Experimentally, Se (P3121) has a shear modulus of 9 GPa. Experimentally, Se (amorphous) has a Young's modulus of 10.3 GPa (293 K) and a Poisson's ratio of 0.33. Within revPBE+D3(BJ), monoclinic selenium (C2, No. 5) is found to have a VRH shear modulus G of 26.24 GPa, a VRH-averaged elastic modulus E of 62.95 GPa and an isotropic Poisson ratio (VRH) of 0.200.

Within LDA, triclinic ordered Si$_{0.5}$Ge$_{1.5}$N$_{2}$O (P1, No. 1) is found to have a VRH shear modulus G of 68.74 GPa, a VRH-averaged elastic modulus E of 164.5 GPa, a highest Gamma-point phonon wavenumber of the calculated cell of 999.4 cm^-1, a ΔE$_{mix}$ vs. Cmc21 Si$_{2}$N$_{2}$O and Cmc21 Ge$_{2}$N$_{2}$O of 1.114 meV per atom, an isotropic Poisson ratio (VRH) of 0.196 and a polycrystalline P-wave velocity of 6.542 km/s.

In the lab, Pt (Fm-3m) shows a shear modulus of 62.2 GPa, a Young's modulus of 172 GPa (fcc), a C11 of 346.7 GPa (fcc, 298 K), a C12 of 251 GPa (cubic, single crystal, 298 K), a C44 of 76 GPa (fcc) and a Poisson's ratio of 0.39 (298 K). Within PBE, fcc platinum is found to have a VRH shear modulus G of 55.36 GPa, a VRH-averaged elastic modulus E of 154.6 GPa, an elastic constant C$_{11}$ of 306.6 GPa, an elastic constant C$_{12}$ of 220.6 GPa, an elastic constant C$_{44}$ of 65.57 GPa and an isotropic Poisson ratio (VRH) of 0.397.

Within PBEsol, orthorhombic SnGeSi$_{4}$ (Imm2, No. 44) is found to have a VRH shear modulus G of 49.94 GPa, a VRH-averaged elastic modulus E of 123.3 GPa, an isotropic Poisson ratio (VRH) of 0.235, a Vickers hardness predicted by an empirical model of 7.541 GPa and a polycrystalline P-wave velocity of 6.221 km/s.

rhombohedral LiMgOs$_{2}$O$_{6}$ (R32, No. 155) was studied in MACE-MPA-0 (machine-learned potential), where its VRH shear modulus G equals 54.63 GPa, its VRH-averaged elastic modulus E equals 148.0 GPa, its highest Gamma-point phonon wavenumber of the calculated cell equals 640.9 cm^-1, its isotropic Poisson ratio (VRH) equals 0.354, its polycrystalline P-wave velocity equals 5.464 km/s and its transverse sound velocity v$_{t}$ of the polycrystalline aggregate equals 2.594 km/s.

Within PET-MAD-S 1.6 (machine-learned potential), Ag2CuSn (Pmmn) is found to have a VRH shear modulus G of 23.22 GPa and a VRH-averaged elastic modulus E of 64.16 GPa.

Within PET-OMat-S (machine-learned potential), rhombohedral Mn$_{2}$ZrSnO$_{6}$ (R3, No. 146) (remark: not the ground state) is found to have a VRH shear modulus G of 70.77 GPa, a VRH-averaged elastic modulus E of 184.9 GPa, a highest Gamma-point phonon wavenumber of the calculated cell of 679.2 cm^-1, a ΔE$_{mix}$ vs. R3c MnZrO$_{3}$ and R3c MnSnO$_{3}$ of -0.259 meV per atom, an isotropic Poisson ratio (VRH) of 0.306 and a polycrystalline P-wave velocity of 6.753 km/s.

Within PET-MAD-S 1.6 (machine-learned potential), monoclinic ordered InSb$_{0.125}$P$_{0.125}$As$_{0.75}$ (Cm, No. 8) is found to have a VRH shear modulus G of 23.67 GPa, a VRH-averaged elastic modulus E of 62.05 GPa, a highest Gamma-point phonon wavenumber of the calculated cell of 292.9 cm^-1, a ΔE$_{mix}$ vs. Cm In$_{4}$PAs$_{3}$ and Cm In$_{4}$SbAs$_{3}$ of 4.846 meV per atom, an isotropic Poisson ratio (VRH) of 0.311 and a Vickers hardness predicted by an empirical model of 3.574 GPa.

When GaSb (F-43m) is measured, the shear modulus is 34.2 GPa (isotropic average of measured elastic constants), the Young's modulus is 85 GPa (polycrystal, 298 K), the C11 is 89.7 GPa (302 K, ultrasonic pulse-echo), the C12 is 40.33 GPa (single crystal, 293 K, ultrasonic), the C44 is 43 GPa and the Poisson's ratio is 0.31 (zincblende). zinc-blende gallium antimonide was studied in PBE+D3 (remark: doubtful), where its VRH shear modulus G equals 23.71 GPa, its VRH-averaged elastic modulus E equals 61.45 GPa, its elastic constant C$_{11}$ equals 73.80 GPa, its elastic constant C$_{12}$ equals 38.32 GPa, its elastic constant C$_{44}$ equals 28.79 GPa and its isotropic Poisson ratio (VRH) equals 0.296.

monoclinic VMoH (Cm, No. 8) was studied in SevenNet-0 (machine-learned potential), where its VRH shear modulus G equals 29.42 GPa, its VRH-averaged elastic modulus E equals 84.82 GPa, its isotropic Poisson ratio (VRH) equals 0.442, its polycrystalline P-wave velocity equals 5.978 km/s, its transverse sound velocity v$_{t}$ of the polycrystalline aggregate equals 1.933 km/s and its θ$_{D}$ from the mean sound velocity equals 300.2 K.

Within PET-OMat-S (machine-learned potential), monoclinic ZrNb$_{2}$Ga$_{9}$ (C2/m, No. 12) is found to have a VRH shear modulus G of 75.52 GPa, a VRH-averaged elastic modulus E of 185.1 GPa and a highest Gamma-point phonon wavenumber of the calculated cell of 266.9 cm^-1.

Within PET-OMAD-S (machine-learned potential), orthorhombic Au$_{3}$In$_{2}$GaSb$_{2}$ (Pmm2, No. 25) is found to have a VRH shear modulus G of 13.75 GPa, a VRH-averaged elastic modulus E of 38.66 GPa, a highest Gamma-point phonon wavenumber of the calculated cell of 199.0 cm^-1, a ΔE$_{mix}$ vs. Pmm2 Au$_{3}$In$_{3}$Sb$_{2}$ and Pmm2 Au$_{3}$Ga$_{3}$Sb$_{2}$ of 5.582 meV per atom, an isotropic Poisson ratio (VRH) of 0.406 and a polycrystalline P-wave velocity of 2.957 km/s.

Mg3SnSe4 (Pm-3m) was studied in MACE-MPA-0 (machine-learned potential), where its VRH shear modulus G equals 28.00 GPa, its VRH-averaged elastic modulus E equals 72.41 GPa, its highest Gamma-point phonon wavenumber of the calculated cell equals 163.1 cm^-1, its isotropic Poisson ratio (VRH) equals 0.293, its polycrystalline P-wave velocity equals 4.565 km/s and its transverse sound velocity v$_{t}$ of the polycrystalline aggregate equals 2.469 km/s.

CdMg4ZnSe6 (P3m1) was studied in SevenNet-0 (machine-learned potential), where its VRH shear modulus G equals 17.84 GPa, its VRH-averaged elastic modulus E equals 47.53 GPa, its elastic constant C$_{11}$ equals 72.74 GPa, its elastic constant C$_{12}$ equals 37.71 GPa, its elastic constant C$_{13}$ equals 31.68 GPa and its elastic constant C$_{33}$ equals 77.01 GPa.

Within PET-OMat-S+D3(BJ) (machine-learned potential), TeSe11 (C2) is found to have a VRH shear modulus G of 14.72 GPa, a VRH-averaged elastic modulus E of 37.12 GPa, a highest Gamma-point phonon wavenumber of the calculated cell of 220.8 cm^-1, an enthalpy of mixing ΔH$_{mix}$ with respect to pure P3121 tellurium and P3121 selenium of -0.086 meV per atom, an isotropic Poisson ratio (VRH) of 0.261 and a polycrystalline P-wave velocity of 2.913 km/s.

Within SevenNet-0 (machine-learned potential), orthorhombic Al$_{3}$P$_{2}$As (Imm2, No. 44) is found to have a VRH shear modulus G of 35.30 GPa and a VRH-averaged elastic modulus E of 93.09 GPa.

Within SevenNet-0 (machine-learned potential), trigonal ordered Sn$_{0.4}$Si$_{0.6}$C (P3m1, No. 156) is found to have a VRH shear modulus G of 95.66 GPa, a VRH-averaged elastic modulus E of 244.2 GPa, an elastic constant C$_{11}$ of 326.0 GPa, an elastic constant C$_{12}$ of 131.9 GPa, an elastic constant C$_{13}$ of 94.43 GPa and an elastic constant C$_{33}$ of 343.3 GPa.

Within GFN1-xTB (tight binding), orthorhombic Al$_{3}$As$_{2}$P (Cmc2$_{1}$, No. 36) is found to have a VRH shear modulus G of 31.70 GPa, a VRH-averaged elastic modulus E of 82.33 GPa, a highest Gamma-point phonon wavenumber of the calculated cell of 404.7 cm^-1 and a ΔE$_{mix}$ vs. P63mc AlP and P63mc AlAs of -25.42 meV per atom.

Within PBE, cubic ordered In$_{0.75}$Ga$_{0.25}$Sb (P-43m, No. 215) is found to have a VRH shear modulus G of 20.03 GPa, a VRH-averaged elastic modulus E of 51.17 GPa, a highest Gamma-point phonon wavenumber of the calculated cell of 182.5 cm^-1, a ΔE$_{mix}$ vs. F-43m InSb and F-43m GaSb of 10.35 meV per atom, an isotropic Poisson ratio (VRH) of 0.277 and a Vickers hardness predicted by an empirical model of 3.024 GPa.

Within RPBE, cubic Ge$_{3}$As$_{4}$ (P-43m, No. 215) is found to have a VRH shear modulus G of 26.93 GPa, a VRH-averaged elastic modulus E of 66.74 GPa, an elastic constant C$_{11}$ of 71.15 GPa, an elastic constant C$_{12}$ of 28.31 GPa, an elastic constant C$_{44}$ of 31.39 GPa and an isotropic Poisson ratio (VRH) of 0.239.

Within r2SCAN, monoclinic ordered Al$_{0.25}$In$_{0.5}$Ga$_{0.25}$P (Pm, No. 6) is found to have a VRH shear modulus G of 42.16 GPa, a VRH-averaged elastic modulus E of 107.1 GPa, a ΔE$_{mix}$ vs. Pm In$_{3}$GaP$_{4}$ and Pm Al$_{3}$GaP$_{4}$ of -1.629 meV per atom, an isotropic Poisson ratio (VRH) of 0.270, a Vickers hardness predicted by an empirical model of 6.367 GPa and a polycrystalline P-wave velocity of 5.732 km/s.

trigonal Hf$_{2}$ZrS$_{2}$Se$_{4}$ (P3m1, No. 156) was studied in PET-OMat-S+D3(BJ) (machine-learned potential), where its VRH shear modulus G equals 28.00 GPa, its VRH-averaged elastic modulus E equals 68.36 GPa, its elastic constant C$_{11}$ equals 124.5 GPa, its elastic constant C$_{12}$ equals 29.25 GPa, its elastic constant C$_{13}$ equals 12.39 GPa and its elastic constant C$_{33}$ equals 50.57 GPa.

Within PBEsol, orthorhombic ordered Cd$_{0.25}$Mg$_{0.5}$Zn$_{0.25}$O (Amm2, No. 38) is found to have a VRH shear modulus G of 27.77 GPa, a VRH-averaged elastic modulus E of 76.92 GPa, a highest Gamma-point phonon wavenumber of the calculated cell of 590.0 cm^-1, a ΔE$_{mix}$ vs. Amm2 CdZn$_{3}$O$_{4}$ and Amm2 CdMg$_{3}$O$_{4}$ of 0.192 meV per atom, an isotropic Poisson ratio (VRH) of 0.385 and a polycrystalline P-wave velocity of 5.764 km/s.

Within PET-OMat-S (machine-learned potential), tetragonal BeZn$_{4}$Se$_{5}$ (I-4m2, No. 119) is found to have a VRH shear modulus G of 30.28 GPa, a VRH-averaged elastic modulus E of 77.57 GPa, an elastic constant C$_{11}$ of 105.1 GPa, an elastic constant C$_{12}$ of 25.20 GPa, an elastic constant C$_{13}$ of 46.21 GPa and an elastic constant C$_{33}$ of 85.71 GPa.